DFT results

Fe2OTe [P21/m], constrained to the Co2OTe lattice / DFT (PBE) / density of states within about 0.2 eV of the Fermi level 0.523 states/eV per atom / largest spin moment on one atom 2.877 μB
Heusler AlFe2V / DFT (PBEsol) / lattice constant a 5.639 Å / density 7.022 g/cm³ / mean distance to the nearest neighbour 2.442 Å / shortest distance from Al to its first shell of neighbours 2.442 Å / longest distance from Al to its first shell of neighbours 2.442 Å; vs lab value: a = 5.761 Å
PbTiO3 (lead titanium oxide) [P4mm] / revPBE / calculated band gap 1.63 eV
InAlO3 [P63/mmc] / DFT (PBE) / hole mass (harmonic mean over directions) 1.481 m_e
PtBi4 intermetallic [P4/nbm] / PET-OMat-S (machine-learned potential) / shear modulus (Hill average) 15.82 GPa / Young's modulus (Hill average) 43.92 GPa / elastic constant C11 107.3 GPa / elastic constant C12 59.09 GPa / elastic constant C13 48.39 GPa / elastic constant C33 75.91 GPa
WMo7 intermetallic [P2/m] / RPBE / calculated band gap 0.00 eV
KLiSe [P4/nmm], +0.8% uniaxial strain along [100] / DFT (PBEsol) (remark: without LO-TO splitting) / highest zone-center phonon 369 cm⁻¹
SrCaRu2O6 [I-42m] / r²SCAN+rVV10 / magnetic moment 0.40 μB per atom
Mg3P2 [P-3m1] / DFT (PBE) / electron effective mass 0.34 electron masses
alpha-Ga2O3, +1.5% axial strain in the [1-100] direction / GFN1-xTB (tight binding) / energy relative to the unstrained cell 0.729 meV/atom / uniaxial stress, positive in tension 1.349 GPa
RhCo2Ni intermetallic [Pmm2], +1.2% axial strain in the [010] direction / DFT (PBEsol) / magnetic moment 1.21 μB per atom
2H-MoTe2 [P63/mmc], +2% uniaxial strain along [11-20] / rev-vdW-DF2 / lowest optical phonon at the zone centre (negative if imaginary) 24.28 cm⁻¹
RuTiSi4 [R-3m] / PET-OMat-S (machine-learned potential) / shear modulus (Hill average) 55.60 GPa / Young's modulus (Hill average) 146.2 GPa / elastic constant C11 162.2 GPa / elastic constant C12 108.4 GPa / elastic constant C13 95.43 GPa / elastic constant C33 287.3 GPa
F3Mo2P3 [Cmmm], at a pressure of 3 GPa / r2SCAN meta-GGA / lattice constant a 8.541 Å / lattice constant b 9.288 Å / lattice constant c 3.970 Å / density 3.604 g/cm³ / mean distance to the nearest neighbour 2.113 Å / shortest distance from Mo to its first shell of neighbours 1.997 Å
SrNbO3 (strontium niobium oxide) [Imma] / SevenNet-l3i5 (machine-learned potential) / volume 13.6 Å³ per atom; vs lab value: SrNbO3 (Pnma): volume 13.07 Å³/atom (diffraction)
MnCo4Ni3 intermetallic [P-4m2], +2% axial strain in the [001] direction / MACE-MPA-0 (machine-learned potential) / volume 11.3 Å³ per atom
CoPdB (cobalt palladium boride) [Fmmm], constrained to the CoNiB lattice / WC / magnetic moment 0.13 μB per atom
NbCl2Br2 [Cm] / PBE+D3(BJ) / lowest optical phonon at the zone centre (negative if imaginary) 40.35 cm⁻¹
SSeZn2 [P3m1], ordered P3m1 structure with 38% unlike-atom pairs / MACE-MPA-0 (machine-learned potential) / volume 22.0 Å³ per atom
fcc Ir [Fm-3m] / DFT (PBE) / density of states within about 0.2 eV of the Fermi level 0.958 states/eV per atom / mean Fermi velocity 7.620 10⁵ m/s / shear modulus (Hill average) 220.3 GPa / Young's modulus (Hill average) 546.0 GPa / elastic constant C11 583.1 GPa / elastic constant C12 231.9 GPa; vs lab value: shear modulus 210 GPa (fcc, 293 K), Young's modulus 524 GPa (annealed), C11 580 GPa (single crystal, 300 K), C12 242 GPa (single crystal, 300 K)
GeSi13 [R3m], (0001) biaxial strain, ε∥ = +2%, ε⊥ = 0 / PET-OMAD-S (machine-learned potential) / energy relative to the unstrained cell 10.30 meV/atom / mean in-plane stress, positive in tension 3.923 GPa
In2O3 [Pnma] / DFT (PBE) / density 7.243 g/cm³ / mean distance to the nearest neighbour 2.132 Å / lattice constant a 5.856 Å / lattice constant b 3.246 Å / lattice constant c 13.39 Å / shortest distance from In to another atom 2.110 Å; vs lab value: In2O3 (cubic, Ia-3): density 7.18 g/cm³ (298 K)
HfSSe, two-dimensional structure, biaxial in-plane strain ε = -1% / HSE06@PBE / calculated smallest direct gap 1.571 eV
Al3As4In4P3 [R3m] / GFN1-xTB (tight binding) / volume 24.4 Å³ per atom
SnSi3 [P3m1], at 1.5 GPa / r2SCAN meta-GGA / lattice constant a 3.976 Å / lattice constant c 26.72 Å / density 3.685 g/cm³ / mean distance to the nearest neighbour 2.420 Å / shortest distance from Sn to its first shell of neighbours 2.505 Å / longest distance from Sn to its first shell of neighbours 2.692 Å
ZrMo3Te8 (zirconium molybdenum telluride) [Pm], +1.2% axial strain in the [001] direction / r2SCAN meta-GGA / density of states within about 0.4 eV of the Fermi level 0.481 states/eV per atom
NaCrF3 (sodium chromium fluoride) [Cmcm] / PBE+U / calculated band gap 2.39 eV
PdCd3 [Pm-3m] / CHGNet 0.3.0 (machine-learned potential) / bulk modulus 84 GPa
W4C3 (tungsten carbide) [R-3m] / MACE-MPA-0 (machine-learned potential) / volume 11.2 Å³ per atom
trirutile-type MgO6Ta2, at a pressure of 12 GPa / DFT (PBEsol) / lattice constant a 4.629 Å / lattice constant c 9.058 Å / density 8.251 g/cm³ / mean distance to the nearest neighbour 1.968 Å / shortest distance from Ta to its first shell of neighbours 1.959 Å / longest distance from Ta to its first shell of neighbours 1.976 Å; vs lab value: MgO6Ta2 (P42/mnm) at ambient pressure: a = 4.719, c = 9.213 Å (polycrystal, X-ray diffraction)
BiSc2Ga3N6 (bismuth scandium gallium nitride) [P3m1] / DFT (PBEsol) / hole mass (harmonic mean over directions) 0.522 m_e
TiTaNbCo9 intermetallic [P4mm], under biaxial strain of +0.8% in the (001) plane / PET-OMAD-S (machine-learned potential) / volume 11.4 Å³ per atom